Task: estimate the HSE06 result for CaSn$_{2}$Sb (space group P4/mmm) (-3% isotropic strain within the (001) plane) (remark: doubtful).
Answer: avg. Fermi velocity v$_{F}$ 8.289 10⁵ m/s and strain energy 12.91 meV/atom

Task: estimate the r²SCAN result for SrRuTeO$_{6}$ (space group P312) (under uniaxial strain of -2.4% in the [0001] direction).
Answer: largest on-site spin moment 1.300 μB, strain energy 2.299 meV/atom and uniaxial tensile stress (negative in compression) -2.162 GPa

Task: estimate the optB88-vdW result for half-Heusler HfPtGe (space group F$\bar{4}$3m) (under uniaxial strain of +3.6% in the [001] direction).
Answer: cell volume per atom 19.9 Å3/atom

Q: What does PBEsol give for Ca$_{3}$PBr$_{3}$ (space group Pm$\bar{3}$m) ([001] axis strained by -1.5%, remaining dimensions unchanged) (remark: without LO-TO splitting)?
A: The highest phonon wavenumber at q = 0 (without LO–TO splitting) is 250 cm⁻¹.

Q: What does rVV10 give for TeBr3 (space group Cm) (at 1 GPa)?
A: The cell volume per atom is 32.1 Å3/atom.

Task: estimate the r²SCAN result for V$_{2}$NbMoC$_{3}$ (space group R3m).
Answer: density of states within about 0.2 eV of the Fermi energy 0.526 states/eV per atom

Task: estimate the LAK result for Mg2Si (space group Fm-3m) (-1% biaxial strain in the (111) plane).
Answer: calculated lowest direct bandgap 2.816 eV
Experimentally, unstrained Mg2Si (Fm-3m) has a smallest direct gap of 2.17 eV (roughly, at 77 K, by reflectivity).

Task: estimate the MACE-MPA-0 (machine-learned potential) result for monoclinic silver carbonate (external pressure of 10 GPa) (remark: without LO-TO splitting).
Answer: highest phonon wavenumber at q = 0 (without LO–TO splitting) 1487 cm⁻¹